Simulation summary

Q: What does an optimally tuned hybrid (PBE-based) give for Mg₄PS₄Sc in #65?
A: The computed E_g,dir − E_g,fund (OT hybrid functional) is 0.00 eV, the optimally tuned short-range exact-exchange fraction is 21.6 % and the position variance ⟨r²⟩ − ⟨r⟩² of the tuning Wannier function is 3.00 Å².

Task: estimate the r²SCAN result for NbOCl₂ (niobium(IV) oxychloride) in #5.
Answer: electronic contribution to the dielectric constant 4.72

Q: What does r²SCAN+rVV10 give for F₆HN in #121?
A: The magnetization M is 0.00 μB/atom.

Q: What does r²SCAN give for Bi₂F₈O₄Pb₅ in #44?
A: The electronic contribution to the dielectric constant is 4.40.

Task: estimate the r²SCAN result for Cs₂MgO₄Si in #36.
Answer: V/N 18.8 Å^3/atom

Task: estimate the GGA-PBEsol result for GeSrZn in #194.
Answer: electrical resistivity at 300 K 94.7 μΩ cm

Task: estimate the Boltzmann equation in r²SCAN result for CuGaS₄Zn₂ in #31 (temperature: 300).
Answer: mean phonon thermal conductivity at 300 K calculated with the r2SCAN functional 15.0 W/(m K), lowest principal lattice thermal conductivity at 300 K from the phonon Boltzmann equation with r2SCAN force constants 14.61 W/(m K), r2SCAN Boltzmann-transport lattice thermal conductivity anisotropy (highest/lowest direction) at 300 K 1.07, mean fractional phonon linewidth at T = 300 K from r²SCAN Boltzmann transport calculations 2.4 % and coherence fraction κ_C/(κ_P + κ_C) at 300 K from r2SCAN BTE calculations 1 %

Task: estimate the GGA-PBE result for L12 Mn₃Pt in #221.
Answer: computed E_gap 0.00 eV
Experiment gives it a band gap of 0 eV (cubic L1_2, metallic, no gap).

Q: What does r²SCAN+rVV10 give for Cl₆LaPr in #174?
A: The crystallographic density D_x is 3.93 g/cm^3 and the E_compound − E_competing phases is 1 meV per atom.

Task: estimate the r²SCAN result for BaF₄Pb in #123 (remark: without LO-TO splitting).
Answer: top zone-centre optical mode 326 cm^-1

Task: estimate the r²SCAN+rVV10 result for AgIn₅Te₈ in #111.
Answer: crystallographic density D_x 5.78 g/cm^3, E_compound − E_competing phases -9 meV per atom and cohesive energy E_c 3.00 eV/atom

Task: estimate the r²SCAN result for NaO₃RbSi in #4 (remark: without LO-TO splitting).
Answer: top zone-centre optical mode 1095 cm^-1

Q: What does r²SCAN+rVV10 give for F₆KLiSi in #149?
A: The V/N is 13.2 Å^3/atom.

Task: estimate the r²SCAN result for rocksaline MgN₂W.
Answer: V/N 9.7 Å^3/atom

Task: estimate the r²SCAN+rVV10 result for AsBa₄NTe in #107.
Answer: V/N 34.4 Å^3/atom

Task: estimate the an independent-particle absorption spectrum (r²SCAN, shifted to HSE06's gap) result for F₂O₃Rb₆Te₂ in #156.
Answer: birefringence Δn at 589 nm 0.072, refractive index n (λ = 589 nm) 1.87 and computed absorption onset offset E_onset − E_g 0.00 eV